Computed values

Ba4Sb2S (I4/mmm) by rev-vdW-DF2 (remark: doubtful: it includes the strain energy of another functional's geometry) → enthalpy of formation -1.3 eV per atom
hexagonal GaW3C2 (No. 194), pressurized to 16 GPa by r2SCAN → mean atomic volume 12 Å³/atom
Fr2KInCl6 (Fm-3m) by AK13 (remark: doubtful) → directionally averaged hole effective mass (harmonic mean) 4.828 m_0
rhombohedral ReCaF6 (No. 148), -0.8% uniaxial deformation along [0001] by B1WC → total magnetic moment per atom 0.4 Bohr magnetons per atom
orthorhombic VSi2C3 (No. 36), ordered, space group Cmc21, 33% unlike pairs by r2SCAN → enthalpy of formation -0.1 eV per atom
rhombohedral NaSbTe2 (No. 160) by HSE06 → computed band gap E_g 0.9 eV; vs expt.: NaSbTe2 (alloy, Fm-3m): band gap = 0.47 eV
Cs3SO4H (P-43m) by PBEsol → ε_∞ (isotropic average) 2.731, polarization-averaged long-wavelength refractive index 1.653, birefringence Δn (n_e − n_o) 0.000
triclinic NbMnCdZnO6 (No. 1), ferromagnetic (100) sheets with alternating magnetization by HSE06 (remark: doubtful: it includes the strain energy of another functional's geometry) → energy relative to the FM-initialized state -0.24 meV per Mn atom
tetragonal Pd4TiSc3 (No. 139), (001) plane strained biaxially by -1% by PET-MAD-S 1.6 (machine-learned potential) → mean atomic volume 17 Å³/atom
triclinic C22H18O2 (No. 2) by rVV10 → computed minimum direct band gap 1.984 eV
trigonal TiNa2F6 (No. 162), with the lattice vectors of Na2ZrF6 by PBEsol → shear modulus (VRH average) 18.56 GPa, modulus of elasticity (Hill average) 45.65 GPa, second-order elastic constant C11 48.99 GPa, second-order elastic constant C12 14.48 GPa, second-order elastic constant C13 17.10 GPa
trigonal Mo2WSe2Te4 (No. 156) by vdW-DF-cx → mean atomic volume 24 Å³/atom